- antiperovskite TlTi₃N: DFT (LDA) D_calc 8.60 g/cc, energy relative to competing phases 18 meV atom⁻¹, DOS at the Fermi level 0.68 per eV per atom
- ClO₃F(011̄2) surface (R3m, #160): r2SCAN+rVV10 surface energy γ 0.08 J/m2
- Hg₂MgEr (Fm3̄m, #225): DFT-r2SCAN energy relative to competing phases -96 meV atom⁻¹, DOS at the Fermi level 0.30 per eV per atom
- ScGeS₃ (P3̄1m, #162): r2SCAN+rVV10 m_h* along the heaviest direction 1.91 m_0, vertical energy spacing from the valence band edge to the next band below 1.10 eV, minimum splitting between the top two valence bands near the VBM 0.74 eV, absolute VBM offset between spin channels 0.00 eV
- AgGa5S8 (P-42m): DFT-r2SCAN shear modulus 23 GPa, tensile modulus 59 GPa
- SrSi₂ (P4₂/mmc, #131): DFT-r2SCAN E_form -0.38 eV/atom; vs measured: SrSi2 (I41/amd): formation enthalpy -120.9 kJ/mol, or -0.4177 eV/atom (298 K, Knudsen effusion mass spectrometry and weight loss)
- Au₂SrNa₂ (P4₂/mnm, #136): a learned potential, on a structure that the potential relaxed and DFT didn't MLIP-relaxed volume (no DFT relaxation) 26.42 Å3/atom, formation energy from a machine-learning potential on its own relaxed structure without DFT relaxation -0.313 eV/atom, MLIP energy above competing phases (MLIP-relaxed structure, no DFT relaxation) 72 meV atom⁻¹
- VNbLaB₆ (Amm2, #38): DFT-r2SCAN D_calc 5.82 g/cc, E_coh per atom 6.35 eV/atom, DOS at the Fermi level 0.142 per eV per atom